DFT results

We ran vdW-DF3-opt2 on Mg2CdHgSeTe3 (space group Pm) and found that its orientationally averaged effective hole mass (harmonic average) is 0.333 m₀ and its energy of mixing ΔE_mix (reference states: Mg2Cd2SeTe3 and Mg2Hg2SeTe3, both in space group Pm) is 0.357 meV/atom.

When the (110) face of intermetallic SrZrPt2 (space group No. 123) (4.8 Å film) is calculated with GGA-PBEsol, the γ_surf is 0.97 J/m2.

When a V_{O}⁰ center (site 1 of 8) in calcium lanthanum iron oxide CaLa3Fe4O12 (space group No. 6) (40-atom cell) is calculated with PBEsol+DMFT, the maximum long-time d-shell magnetic moment in the paramagnetic phase is 4.614 Bohr magnetons and the largest instantaneous d-shell magnetic moment is 4.648 Bohr magnetons.

We ran PET-OMAD-S (machine-learned potential) on La2WO6 (space group Pmn21) and found that its atomic volume is 15.3 Å3/atom. Experimentally, La2WO6 (Pmn21) has a volume of 15.04 Å³/atom (298 K, diffraction).

When YS2 (space group C2/m) is calculated with DFT-LDA (remark: doubtful: it includes the strain energy of another functional's geometry), the ΔH_f is -1.96 eV atom⁻¹.

When intermetallic CoPt5 (space group No. 123) is calculated with SevenNet-0 (machine-learned potential) (remark: without LO-TO splitting), the highest Γ-point phonon frequency is 203 1/cm.

We ran HISS on a (110) film of iron germanide Fe2Ge (about 11 Å thick, with Mn for the outermost Fe) and found that its mean density of states in a window of roughly ±0.2 eV centred on E_F is 0.218 states/eV per atom, its spin polarization near E_F is 21.98 % and its max. atomic spin moment m_s is 4.003 Bohr magnetons.

We ran HSE on intermetallic Ca4Au5In (space group No. 123) and found that its calculated energy gap is 0.00 eV.

We ran r²SCAN on the (100) face of intermetallic Ru3RhAl4 (space group No. 139) (6.3 Å film) and found that its calculated energy gap is 0.00 eV.

We ran PBEsol+DMFT on the (010) face of calcium manganese phosphide Ca5MnP4 (space group No. 8) (6.1 Å film) (remark: not the ground state) and found that its calculated energy gap is 0.00 eV.

When strontium molybdate (space group No. 141) is calculated with MS0, the ΔH_f is -2.69 eV atom⁻¹. Experimentally, SrMoO4 (tetragonal, I41/a) has a formation enthalpy of -1549.3 kJ/mol (298 K).

When intermetallic Mg2Cd4Y3Ag3 (space group No. 44) is calculated with OFR2, the ΔH_f is -0.25 eV atom⁻¹.

We ran vdW-DF3-opt1 on the (10-10) face of intermetallic CaNi2Ga (space group No. 194) (3.5 Å film) (remark: doubtful) and found that its mean density of states in a window of roughly ±0.2 eV centred on E_F is 0.854 states/eV per atom.

When a Nb_{Ge} center in zinc metagermanate ilmenite (7.14% Nb) is calculated with GAM, the calculated largest E_g near the Fermi energy is 2.860 eV and the calculated highest occupied to lowest unoccupied eigenvalue gap is 0.000 eV.

When a Pd_{Rh} center in intermetallic RhIn2 (space group No. 123) (1 in 8) is calculated with MACE-MPA-0 (machine-learned potential), the substitution energy is 0.09 eV.

We ran HSE on Au4Mg2SiGeS6Se2 (space group Cm) and found that its atomic volume is 22.8 Å3/atom.

We ran r²SCAN on intermetallic TaMo2 (space group No. 139) and found that its a-axis lattice constant is 3.189 Å and its lattice constant c is 9.625 Å.

We ran r²SCAN on the (100) surface of CoCuAl (space group P21/m) (3.8 Å film) and found that its γ_surf is 1.88 J/m2.

We ran r²SCAN on Na substituting for K in KHO (space group P21/c) (1 in 24) and found that its substitution energy is 0.27 eV.

We ran GGA-PBEsol on Ni substituting for Fe in FeCoAl2 (space group I41/amd) (25% Ni) and found that its a-axis lattice constant is 5.664 Å, its lattice constant c is 11.32 Å, its avg. dopant–NN distance (8 neighbors) is 2.477 Å and its relative change in mean atomic volume is -0.049 %.

We ran r²SCAN on the (001) face of strontium gold phosphide SrAuP (space group No. 198) (6.5 Å film) and found that its γ_surf is 0.77 J/m2.

When the (100) surface of GeSe (space group Imm2) (11.3 Å film) is calculated with MS-PBEl, the valence band maximum below the vacuum level is 5.11 eV. In the lab, GeSe (orthorhombic layered, Pnma) shows an ionisation energy of 5.12 eV ((100) face, UPS).

We ran r²SCAN on a V_{Ga}⁰ center (site 2 of 2) in HgGa2S2Se2 (space group No. 5) (35-atom cell) and found that its calculated largest E_g near the Fermi energy is 0.737 eV and its calculated highest occupied to lowest unoccupied eigenvalue gap is 0.603 eV.

We ran OFR2 on a Zr_{Ti} center (site 1 of 3) in hafnium titanium nitride HfTi5N5 (space group No. 12) (6.67% Zr) and found that its mean density of states in a window of roughly ±0.4 eV centred on E_F is 0.468 states/eV per atom.